Calculated properties

When a sheet of GeSe (-1.5% biaxial strain in its plane) is calculated with DFT (PBE), the IP is 4.21 eV.
We ran DFT-LDA on MgPbS2 (space group P4/mmm) and found that its lowest zone-centre optic mode frequency (negative when imaginary) is 36.20 cm⁻¹.
We ran CHGNet 0.3.0 (machine-learned potential) on Sr2RuO2S2 (space group I4/mmm) (-0.75% biaxial strain in the (110) plane) and found that its atomic volume is 17.9 Å³/atom.
We ran PBE+D3(BJ) on ZrTe2 (space group P-3m1) and found that its atomic volume is 28.4 Å³/atom.
When BaSrRu2O6 (space group Fm-3m) (ε_biax = -1.5% in the (111) plane, all other strains zero) is calculated with DFT-LDA, the total magnetic moment per atom is 0.19 Bohr magnetons per atom.
We ran DFT (PBE) on δ-FeSe (ε_biax = +1.5% in the (0001) plane, all other strains zero) and found that its density of states N(E) averaged over approximately EF ± 0.2 eV is 1.091 states/eV per atom, its average electron speed at the Fermi level is 3.001 10⁵ m/s, its spin polarization near EF is -44.92 %, its maximum atom-resolved spin moment is 2.425 Bohr magnetons, its energy difference ΔE with respect to the unstrained lattice is 3.648 meV/atom and its mean biaxial stress (tension positive) is 2.420 GPa.
When WCo3 (space group P6_3/mmc) (with the lattice vectors of WRu3) is calculated with DFT (PBE), the density of states N(E) averaged over approximately EF ± 0.2 eV is 0.863 states/eV per atom, the spin polarization near EF is -6.59 % and the maximum atom-resolved spin moment is 0.646 Bohr magnetons.
We ran PET-OMat-S (machine-learned potential) on NiCuSnBi (space group P3m1) and found that its atomic volume is 19.5 Å³/atom.
In the lab, CsF (Fm-3m) shows a volume of 27.11 Å³/atom (diffraction). When NaCl-type CsF is calculated with WC, the atomic volume is 26.4 Å³/atom.
We ran HSE06@PBE on Na2H3CO4F (space group P2_1/m) (biaxially strained by -2% in the (010) plane) and found that its calculated minimum direct energy gap is 7.323 eV.
We ran DFT (PBE) on LaNi2As2 (space group P4/nmm) (ε_biax = -3.6% in the (001) plane, all other strains zero) (remark: doubtful) and found that its energy difference ΔE with respect to the unstrained lattice is 39.49 meV/atom.
When ZnFe2S4 (space group Fd-3m) is calculated with revPBE, the maximum atom-resolved spin moment is 0.926 Bohr magnetons.